First-principles data

Formula  Symmetry  System  Functional  Remark  Theoretical smallest direct gap [eV]  experiment
trigonal InGa<sub>3</sub>Te<sub>3</sub>S  #156  external pressure of 1 GPa  HSE06+D3  -  1.243  -
tetragonal Li<sub>2</sub>MgCdAs<sub>2</sub>  #115  -  HSE06  -  1.618  -
monoclinic Lu<sub>2</sub>BiAsO<sub>8</sub>  #5  biaxially strained by -1.2% in the (001) plane  HSE12  -  3.712  -
tetragonal Yb<sub>4</sub>Sb<sub>2</sub>O  #139  with the lattice vectors of Eu<sub>4</sub>Sb<sub>2</sub>O  PBEsol  4f levels left out  0.942  -
trigonal zinc sulfide  #156  +1.8% shear, axes [0001] and [1-100]  GW (G0W0 from r²SCAN)  -  3.633  unstrained ZnS (F-43m): band gap = 3.7 eV (295 K, optical transmission)
frankdicksonite (barium fluoride)  -  relaxed from the fluorite structure  HSE06  -  8.875  smallest direct gap = 11.0 eV (fluorite, single crystal, Γ15-Γ1 interband transition, above exciton peak, reflection spectra)
trigonal sulfur  #154  +2.4% shear, axes [1-100] and [11-20]  PBEsol0  -  4.174  -
tetragonal magnesium boron nitride  #123  (001) in-plane biaxial strain of +3%, no out-of-plane cell relaxation  revPBE0  -  2.072  -
trigonal SnPt<sub>2</sub>S<sub>4</sub>Se<sub>2</sub>  #156  +3% [1-100] uniaxial strain, lateral dimensions fixed  r²SCAN+D3(BJ)  -  1.052  -
orthorhombic HgCd<sub>2</sub>Te<sub>3</sub>  #31  -  HSE06  -  0.848  -
cubic lithium oxide  #225  +1% uniaxial strain parallel to [001]  HSE06  -  6.979  -
tetragonal Lu<sub>2</sub>CrO<sub>6</sub>  #121  -  B1WC  -  3.987  -
LuScCS  R3m  -  HSE12s  doubtful  1.052  -
rhombohedral MgCd<sub>3</sub>Zn<sub>3</sub>S<sub>7</sub>  #160  -  r2SCAN  -  1.972  -
tetragonal Cs<sub>2</sub>SbOF<sub>5</sub>  #107  with the lattice vectors of Cs<sub>2</sub>BiOF<sub>5</sub>  DD-RSH-CAM  -  8.882  -
tetragonal InAl<sub>2</sub>PAs<sub>2</sub>  #119  -  r²SCAN+D3(BJ)  -  1.749  -